Computed values

CrBiMoSb<sub>3</sub> (chromium bismuth molybdenum antimonide) in #6 (uniaxial strain ∥ [100]: +2.4%) was studied in r2SCAN, where its magnetic moment per atom equals 0.80 μB per atom.

As measured, PtCo (P4/mmm) has a net moment of 1.2 μB/atom. Within PBE, fct PtCo (↑↓↑↓ spin stacking of (001) planes) is found to have a magnetic moment per atom of 0.00 μB per atom.

In experiments on unstrained Mn0.5Cr0.5O2 (alloy, orthorhombically distorted rutile, CaCl2 type, Pnnm), the saturation moment per atom is 0.107 μB. CrMnO<sub>4</sub> (chromium manganese oxide) in #11 (uniaxial strain ∥ [001]: +1.6%) was studied in PBE+U, where its magnetic moment per atom equals 0.83 μB per atom.

MnPdCo2 in P4mm was studied in LDA, where its magnetic moment per atom equals 1.68 μB per atom.

TlFeHfF7 in Cmcm was studied in PBE+U, where its magnetic moment per atom equals 0.40 μB per atom.

Measurements on Fe (Im-3m) find a saturation moment per atom of 2.216 μB (extrapolated to 0 K). bcc Fe in #229 was studied in RPBE, where its magnetic moment per atom equals 2.13 μB per atom.

CrS in P63/mmc was studied in LDA (remark: not the ground state), where its magnetic moment per atom equals 1.05 μB per atom.

A sheet of Fe2AsCl was studied in PBEsol, where its magnetic moment per atom equals 1.19 μB per atom.